Task: estimate the PBEsol result for hafnium zirconium molybdenum nitride (Hf2ZrMoN4) (No. 156) (+2.4% uniaxial deformation along [11-20]).
Answer: unit-cell parameter a 3.053 Å, lattice parameter c 11.28 Å, density 10.81 g/cm3, average distance from each atom to its closest neighbor 2.235 Å, shortest center-to-vertex distance in the N coordination polyhedron 2.205 Å and maximum distance from N to its first-shell neighbors 2.347 Å

Task: estimate the LDA result for copper aluminum oxide (CuAlO2) (No. 99).
Answer: ΔE_f -1.55 eV/atom

Q: What does SevenNet-l3i5 (machine-learned potential) give for defect chalcopyrite CdGa2Se4 (biaxial ε_∥ = -0.5%, (001) plane)?
A: The strain energy per atom is 0.151 meV atom⁻¹ and the average in-plane stress (tensile positive) is -0.179 GPa.

Q: What does PET-MAD-S 1.6 (machine-learned potential) give for Sn2Ge2STe3 (No. 8) (biaxial ε_∥ = +1%, (010) plane)?
A: The mean atomic volume is 29.0 Å3/atom.

Q: What does r2SCAN give for TaNbP2 (Imm2) (+1.5% biaxial strain in the (001) plane)?
A: The unit-cell parameter a is 3.376 Å, the b-axis length is 3.381 Å, the lattice parameter c is 33.88 Å, the density is 8.653 g/cm3, the average distance from each atom to its closest neighbor is 2.539 Å and the shortest center-to-vertex distance in the Nb coordination polyhedron is 2.543 Å.

Task: estimate the r2SCAN result for BN (F-43m) (at 4.5 GPa) (remark: without LO-TO splitting).
Answer: ω_max(Γ) 1058 1/cm
In the lab, BN (zinc blende, F-43m) at ambient pressure shows a highest zone-centre phonon of 1055 cm⁻¹ (UV Raman).

Task: estimate the PET-OMat-S (machine-learned potential) result for the Ag-Cu-Al compound AgCuAl3 (No. 156) ((0001) plane strained biaxially by -2.4%, remaining dimensions unchanged).
Answer: strain energy per atom 13.46 meV atom⁻¹ and average in-plane stress (tensile positive) -5.802 GPa

Q: What does PBE give for sodium dysprosium sulfide (NaDyS2) (No. 166)?
A: The density of electronic states g(E) within roughly 0.2 eV on either side of the Fermi level is 1.181 states/eV per atom, the mean Fermi velocity ⟨v_F⟩ is 0.582 10⁵ m/s, the spin polarization around the Fermi energy is -99.99 % and the maximum local spin moment is 4.748 μ_B.

Q: What does PBE+D3(BJ) give for Sn4S7Se (No. 6) (uniaxial strain ∥ [100]: +3%, transverse dimensions constant) (remark: doubtful)?
A: The hole effective mass m_h* harmonically averaged over directions is 0.672 m₀.

Task: estimate the PBE result for iron tungsten molybdenum oxide (Fe2WMoO8) (No. 3) (biaxial ε_∥ = +1.6%, (010) plane).
Answer: density of electronic states g(E) within roughly 0.4 eV on either side of the Fermi level 0.478 states/eV per atom, spin polarization around the Fermi energy -99.45 %, maximum local spin moment 3.628 μ_B, strain energy per atom 3.846 meV atom⁻¹ and average in-plane stress (tensile positive) 3.587 GPa

Q: What does HSE06@PBE give for HfSiO4 (No. 115)?
A: The calculated band-gap energy is 3.82 eV.
Measurements on HfSiO4 (amorphous) find a band gap of 6.0 eV.

Q: What does PBE give for InGaAl3N5 (R3m) (+1% biaxial strain in the (0001) plane)?
A: The electron band mass is 0.20 m₀.

Task: estimate the PET-OMat-S (machine-learned potential) result for magnesium zinc oxide (MgZn3O4) (No. 156) (biaxial ε_∥ = -0.8%, (0001) plane).
Answer: mean atomic volume 12.3 Å3/atom

Task: estimate the r2SCAN result for lithium manganese oxide (Li6Mn5O10) (No. 1).
Answer: magnetic moment per atom 0.24 μB per atom

Q: What does PBE give for Pd5In3 (Pbam) (-0.5% biaxial strain in the (010) plane)?
A: The mean atomic volume is 17.2 Å3/atom.
In experiments on unstrained Pd5In3 (Pbam), the volume is 16.35 Å³/atom (diffraction).

Q: What does LDA give for GaScAl2O6 (R3) (+2% biaxial strain in the (0001) plane)?
A: The calculated band-gap energy is 4.00 eV.

Task: estimate the B3LYP result for MgMnOS (No. 8).
Answer: maximum local spin moment 4.348 μ_B

Task: estimate the PBEsol result for sillimanite (Al2SiO5) ((100) plane strained biaxially by +3%, remaining dimensions unchanged).
Answer: hole effective mass m_h* harmonically averaged over directions 2.411 m₀, strain energy per atom 22.88 meV atom⁻¹ and average in-plane stress (tensile positive) 11.43 GPa

Q: What does PBE give for L12 Pt3In (No. 221) (biaxial ε_∥ = -0.8%, (111) plane)?
A: The mean atomic volume is 16.5 Å3/atom.
In experiments on unstrained Pt3In (Pm-3m), the volume is 15.86 Å³/atom (diffraction).

Q: What does PET-MAD-S 1.6 (machine-learned potential) give for Pb3Si7 (R3m)?
A: The ΔE_f is 0.37 eV/atom.

Task: estimate the LDA result for a sheet of gallium telluride (GaTe) (ε_biax = +0.8% in plane).
Answer: ionization potential 5.43 eV

Q: What does PBE give for Lu4Bi3P (Pm-3m) (on the lattice of Lu4Sb3P) (remark: doubtful)?
A: The bulk modulus B_0 is 78 GPa.

Q: What does rev-vdW-DF2 give for romarchite (SnO) (remark: without LO-TO splitting)?
A: The ω_max(Γ) is 444 1/cm.

Task: estimate the PBE+D3(BJ) result for HfZr3S2Se6 (No. 6) (-3% uniaxial deformation along [010]).
Answer: maximum distance from Hf to its first-shell neighbors 2.674 Å and avg. transverse strain ε_T 0.478 %